Computed values

Formula; Symmetry; System; Method; Remark; Net moment [μB per atom]; experiment
FePtPd6; P4/mmm; on the lattice of FePtNi6; PBE; -; 0.51; -
tetragonal CoFe; P4/mmm; -; PBEsol; -; 1.96; CoFe (Pm-3m): saturation moment per atom = 2.42 μB (ordered alloy)
hexagonal CrVS4; P-6m2; strained +6.75% in shear between [11-20] and [0001]; LDA; -; 0.00; -
rhombohedral NiCoO2; R-3m; with the lattice vectors of PdCoO2; PBE; -; 0.18; -
rhombohedral VCl3; R-3; -; rVV10; not the ground state; 0.00; -
orthorhombic VTaSe4; Cmmm; -; PBE; -; 0.29; -
monoclinic NaLiMn2S4; Pm; -1.5% isotropic strain within the (001) plane; PBE; -; 1.00; -
ScBi2FeO6; R3; -; r2SCAN; -; 0.50; -
Co3Pt2Cu3Al8; Pmm2; +2.4% biaxial strain in the (001) plane; r2SCAN; -; 0.13; -
Ta2CrN3; P-62m; at 12 GPa; PBE; -; 0.24; -
Ti2Cl3Br3; -; two-dimensional (2D) nanosheet, +2% equibiaxial in-plane strain; PW91; -; 0.25; -
trigonal Nd2O2S; P-3m1; with the lattice vectors of Nd2O2Se; PBEsol; -; 1.20; -
η-Fe2C; -; ferromagnetic order; WC; -; 0.98; Fe2C (ε): saturation moment per atom = 1.15 μB
orthorhombic Sr4Pd4NiP5; Cmcm; -; PBE; -; 0.00; -
orthorhombic FeCoPdNi; Pmm2; with the lattice vectors of FePtPdNi; PBEsol; -; 1.41; unstrained FeCoPdNi (alloy, Fm-3m): saturation moment per atom = 1.453 μB (50 K, isothermal magnetization)
FeGe2; Fmmm; at 10 GPa; PBE; -; 0.00; -
tetragonal TiTaAg2; P4/mmm; -; PBE; -; 0.19; -
Ti3NbO8; P-4m2; -; SCAN; -; 0.08; -
MnI2; C2/m; +1.6% uniaxial strain along [010]; HSE06; -; 0.00; -
monoclinic FeCo2S4; C2/m; -; SCAN; -; 0.29; -
orthorhombic Ca4VNbO8; Cmmm; -; PBE+U; -; 0.00; -
orthorhombic Fe2Co2MnO8; C222_1; -; PBE+U; -; 0.39; -
hexagonal Ta7Co6C8; P6/m; -; PBE; -; 0.00; -
orthorhombic CuCoCrO4; Cmcm; -; r2SCAN; -; 0.57; -